{"compound": "ZrGeO₄", "space_group": "I4₁/amd", "system": "+1% isotropic strain within the (001) plane", "method": "r²SCAN", "theoretical lowest direct band-gap energy E_dir [eV]": 5.100}
{"compound": "Sn2S3Se", "space_group": "Ima2", "system": "-2% biaxial strain in the (001) plane", "method": "HSE06", "theoretical lowest direct band-gap energy E_dir [eV]": 1.460}
{"compound": "GeSi5", "space_group": "Imm2", "system": "+2% uniaxial strain along [001]", "method": "sX-LDA", "theoretical lowest direct band-gap energy E_dir [eV]": 1.351}
{"compound": "Ga3AlPAs3", "space_group": "R3m", "method": "rev-vdW-DF2", "theoretical lowest direct band-gap energy E_dir [eV]": 0.823}
{"compound": "InGa₂AlP₄", "space_group": "I4̄2m", "method": "HSE06", "theoretical lowest direct band-gap energy E_dir [eV]": 2.325}
{"compound": "Ba₃MoO₆", "space_group": "C2/m", "method": "LDA", "theoretical lowest direct band-gap energy E_dir [eV]": 2.369}
{"compound": "La₄Ti₃O₁₂", "space_group": "R3̄", "lab value": "optical gap 3.9 eV (at an unstated temperature, from a diffuse-reflectance Tauc plot, on a powder)", "method": "PBEsol", "theoretical lowest direct band-gap energy E_dir [eV]": 2.989}
{"compound": "Na₇TaO₆", "space_group": "R3", "method": "DD-RSH-CAM", "theoretical lowest direct band-gap energy E_dir [eV]": 6.435}
{"compound": "In3GaN4", "space_group": "P3m1", "method": "B1WC", "theoretical lowest direct band-gap energy E_dir [eV]": 0.880}
{"compound": "CaPbCl₄", "space_group": "P4/mmm", "method": "DD-RSH-CAM+SOC", "theoretical lowest direct band-gap energy E_dir [eV]": 5.683}
{"compound": "Sn₂PtS₄Se₂", "space_group": "C2/m", "method": "GW (G0W0 from HSE06)", "theoretical lowest direct band-gap energy E_dir [eV]": 2.228}
{"compound": "double perovskite Sr₂AlTaO₆", "space_group": "Fm3̄m", "method": "vdW-DF-C09", "theoretical lowest direct band-gap energy E_dir [eV]": 3.588}
{"compound": "CsKRb₂Mg₄P₄", "space_group": "I4mm", "method": "r²SCAN", "theoretical lowest direct band-gap energy E_dir [eV]": 2.142}
{"compound": "Li₂CdSiSe₄", "space_group": "I4̄", "method": "HSE06", "theoretical lowest direct band-gap energy E_dir [eV]": 3.515}
{"compound": "KLiCdO₂", "space_group": "C2/m", "method": "HSE06", "theoretical lowest direct band-gap energy E_dir [eV]": 2.659}
{"compound": "LuMoO₄Br", "space_group": "P1̄", "system": "+1.6% axial strain along [001] at fixed cross-section", "method": "HSE06", "theoretical lowest direct band-gap energy E_dir [eV]": 3.477, "total energy per atom referenced to zero strain [meV atom⁻¹]": 1.568, "σ_uniaxial (tensile > 0) [GPa]": 1.777}
{"compound": "Sr₂ZrTiO₆", "space_group": "C2/m", "method": "HSE06", "theoretical lowest direct band-gap energy E_dir [eV]": 4.200}
{"compound": "SnSi₃O₈", "space_group": "Cmmm", "system": "keeping the GeSi₃O₈ lattice", "method": "PBEsol", "theoretical lowest direct band-gap energy E_dir [eV]": 4.399}
{"compound": "2H-YCuO₂", "space_group": "P6₃/mmc", "method": "HSE06", "theoretical lowest direct band-gap energy E_dir [eV]": 4.057}
{"compound": "TlHI₂", "space_group": "C2/c", "method": "DD-r2SCANH", "theoretical lowest direct band-gap energy E_dir [eV]": 4.733}
{"compound": "In₂AlGaSe₆", "space_group": "P1", "system": "at 2 gigapascals", "method": "r²SCAN", "theoretical lowest direct band-gap energy E_dir [eV]": 1.512}
{"compound": "Pb₃Sn₂S₂Se₃", "space_group": "R3m", "method": "HSE06", "theoretical lowest direct band-gap energy E_dir [eV]": 0.462}
{"compound": "CdPbSeTe", "space_group": "P3m1", "system": "keeping the CdSnSeTe lattice", "method": "PBEsol+D3(BJ)", "remark": "doubtful: the gap is so narrow that the bands may be crossed or inverted", "theoretical lowest direct band-gap energy E_dir [eV]": 0.070}
{"compound": "Sr₄SnTe₅", "space_group": "R3̄m", "method": "PBEsol", "theoretical lowest direct band-gap energy E_dir [eV]": 1.382}
{"compound": "Ba2AlBiO6", "space_group": "Fm-3m", "method": "B1WC", "theoretical lowest direct band-gap energy E_dir [eV]": 1.380}
{"compound": "rhombohedral alite (Ca₃SiO₅)", "system": "-3.6% isotropic strain within the (101̄0) plane", "method": "TASK", "theoretical lowest direct band-gap energy E_dir [eV]": 5.416}
{"compound": "Rb₂HgSe", "space_group": "Fm3̄m", "method": "HSE06", "theoretical lowest direct band-gap energy E_dir [eV]": 2.664}
{"compound": "InGa₃Te₂Se₂", "space_group": "R3m", "system": "-1% isotropic strain within the (0001) plane", "method": "PBEsol+D3(BJ)", "remark": "doubtful: the gap is so narrow that the bands may be crossed or inverted", "theoretical lowest direct band-gap energy E_dir [eV]": 0.138}
{"compound": "Mg₃N₂", "space_group": "P6₃/mmc", "system": "+2% isotropic strain within the (0001) plane", "lab value": "unstrained Mg3N2 (Ia-3): band gap 2.8 eV", "method": "SCAN+rVV10", "theoretical lowest direct band-gap energy E_dir [eV]": 1.843}
{"compound": "AlOCl", "space_group": "Pmmn", "method": "M06-2X", "theoretical lowest direct band-gap energy E_dir [eV]": 10.30}
{"compound": "Al₅As₄Sb", "space_group": "I4̄m2", "method": "HSE06", "theoretical lowest direct band-gap energy E_dir [eV]": 1.851}
{"compound": "Cu₂ZnI₄", "space_group": "I4̄2m", "system": "+2% strain applied along the [100] axis", "lab value": "Cu2ZnI4 (I-42m): band gap 3.1 eV (film, optical absorption)", "method": "WC", "theoretical lowest direct band-gap energy E_dir [eV]": 1.540}